DFT results

formula	symmetry	case	theory	remark	result	expt.
tetragonal La$_{2}$CeO$_{4}$Se	P4/mmm	-	r2SCAN meta-GGA	-	volumetric mass density 6.55 g/cm^3; energy relative to the most stable decomposition products 14 meV/atom; crystal binding energy relative to isolated atoms 6.72 eV/atom	-
tetragonal PbSn$_{11}$N$_{16}$	P-4m2	temperature: 300, bands: hse06, carriers: electrons, doping: 19	AMSET (r2SCAN's bands fitted to HSE06's, with spin-orbit coupling)	-	Fröhlich scattering fraction for electrons in the impurity-free crystal at 300 K 94 %; intrinsic electron–polar-phonon scattering rate at 300 K 5.9 per ps; electron conductivity σ$_{n}$ at 300 K (10¹⁹ electrons/cm³, AMSET) 1107 S/cm; thermoelectric power from AMSET for 10¹⁹ electrons/cm³ at 300 K -74 μV/K	-
demicheleite-(Br) (BiSBr)	-	-	r2SCAN+rVV10	without LO-TO splitting	maximum zone-center phonon frequency (no LO-TO splitting) 297 cm^-1	highest zone-centre phonon 286.7 cm⁻¹ (Raman spectroscopy)
cubic LiCu$_{2}$Ge	Fm-3m	-	r2SCAN meta-GGA	-	electrical resistivity of a square nanowire 8 nm wide at 300 K (r2SCAN) 19.3 uOhm cm	-
trigonal Fe$_{2}$Al	P-3m1	-	phonons alone in PBEsol, with the spins held in order, at 300 K	-	intrinsic (phonon-limited) resistivity ρ at 300 K 7.96 uOhm cm; mean free path of conduction electrons at 300 K limited by lattice vibrations alone 14.8 nm	-
trigonal RbLiSn$_{2}$P$_{2}$	P-3m1	gap: HSE06, wavelength: 589, thickness: 500	r2SCAN with independent particles and HSE06's gap, at long wavelengths	-	independent-particle refractive index in the long-wavelength limit 3.20; independent-particle birefringence Δn in the long-wavelength limit 0.114	-
tetragonal Mn$_{2}$FeNi$_{2}$	I4/mmm	-	r2SCAN meta-GGA	-	degree of current spin polarization (negative when minority-spin dominated) 0.0 %; ω$_{p}$,min over all directions 3.58 eV; highest Drude plasma frequency along any direction 4.55 eV; ρ$_{0λ}$ 10.9 10⁻¹⁶ Ω m²; (ρλ)_min (best transport axis) 9.5 10⁻¹⁶ Ω m²; (ρλ)_max (worst axis) 15.9 10⁻¹⁶ Ω m²	-
Ba2MgCl6	P-62m	-	r2SCAN+rVV10	-	volumetric mass density 3.77 g/cm^3; energy relative to the most stable decomposition products 134 meV/atom; crystal binding energy relative to isolated atoms 4.20 eV/atom	-
monoclinic In$_{4}$GeSiS$_{4}$	P2$_{1}$/m	-	a calculation of effective masses (r2SCAN on HSE06's structure, without spin-orbit coupling)	-	hole effective mass in the lightest direction 0.17 mₑ; largest principal effective mass of holes 19.16 mₑ; energy separation between the highest and second-highest valence bands at the VBM k-point 0.07 eV; minimum energy separation to the next conduction band for states near the CBM 0.25 eV; minimum VB1–VB2 splitting over states near the VBM 0.00 eV; energy separation between the CBM and the opposite-spin conduction band edge 0.00 eV	-
rhombohedral Tl$_{6}$UO$_{12}$	R-3	temperature: 300	Boltzmann equation in PET-OMat, on a structure that the potential relaxed and DFT didn't	-	relative coherence contribution to the lattice thermal conductivity at 300 K (BTE, machine-learned potential) 37 %; four-phonon scattering fraction for heat-carrying phonons at 300 K (BTE, MLIP) 9 %; MLIP-BTE mean free path Λ$_{50}$ at 50% thermal conductivity accumulation at 300 K 8.4 nm	-
monoclinic IrSb$_{2}$	P2$_{1}$/c	temperature: 300	r2SCAN meta-GGA	-	r2SCAN Boltzmann-transport lattice thermal conductivity κ$_{l}$ along the best-conducting direction at 300 K 16.96 W/(m·K); smallest principal value of the lattice thermal conductivity tensor at 300 K calculated with the r²SCAN functional 9.93 W/(m·K); ratio of the largest to the smallest principal lattice thermal conductivity at 300 K calculated with r2SCAN 1.7; κ$_{L}$ (avg., isotopically pure, 300 K, r2SCAN-BTE) 14.24 W/(m·K); mean relative phonon linewidth at 300 K (r2SCAN) 0.3 %; coherence fraction κ$_{C}$/(κ$_{P}$ + κ$_{C}$) at 300 K from r2SCAN BTE calculations 1 %	-
rhombohedral BaGaSbO	R3m	-	r2SCAN, averaged at 300 K	-	average effective mass of holes 0.43 mₑ	-
orthorhombic MgS$_{3}$	Fdd2	-	r2SCAN meta-GGA	-	calculated E$_{gap}$ 1.29 eV	-
orthorhombic LiY(CN$_{2}$)$_{2}$	Pbcn	-	r2SCAN+rVV10	-	highest value of the Brillouin figure n⁷p²/(ρv) 748.1 10⁻⁹ m² s/kg; pressure dependence of the mean index of refraction d⟨n⟩/dP 10.70 10⁻³ per GPa; maximum M$_{2}$ (longitudinal acoustic mode) 6.80 10⁻¹⁵ s³/kg	-
orthorhombic LiBaUN$_{3}$	Cmcm	-	r2SCAN+rVV10	-	volumetric mass density 7.89 g/cm^3; energy relative to the most stable decomposition products -96 meV/atom; crystal binding energy relative to isolated atoms 5.39 eV/atom	-
monoclinic BiTeI	C2/m	-	r2SCAN+D4	-	volumetric mass density 6.74 g/cm^3	BiTeI (P3m1): density 6.91 g/cm³
trigonal Li$_{3}$YSb$_{2}$	P-3m1	-	HSE06 hybrid DFT	-	formation energy from the elements -0.97 eV/atom	-
TiGe	Pnma	-	DFT (PBEsol)	-	electron-phonon resistivity at 300 K 27.1 uOhm cm	resistivity 152.2 μΩ cm (298 K)
orthorhombic RbP	P2$_{1}$2$_{1}$2$_{1}$	temperature: 300	Boltzmann equation in r2SCAN+rVV10	-	isotropic average of the lattice thermal conductivity tensor at 300 K (Boltzmann transport, r2SCAN meta-GGA) 0.79 W/(m·K)	-
monoclinic HfSiTe$_{4}$	C2/m	-	HSE06 hybrid DFT	-	calculated direct gap E$_{g}$^dir 0.82 eV	-
PbO	P21/m	-	r2SCAN, of the electrons alone	-	n$_{max}$ − n$_{min}$ 0.165; optical index n 2.492	PbO (litharge, P4/nmm): refractive index 2.665; PbO (phase not stated): size of the birefringence 0.13
YZn4Al4P8	P-3m1	-	r2SCAN meta-GGA	-	formation energy from the elements -0.67 eV/atom	-
monoclinic Na$_{2}$TiO$_{3}$	C2/m	-	r2SCAN meta-GGA	-	calculated direct gap E$_{g}$^dir 3.75 eV	-
hexagonal Pd$_{3}$PbBi	P-6m2	-	r2SCAN+rVV10	-	formation energy from the elements -0.22 eV/atom	-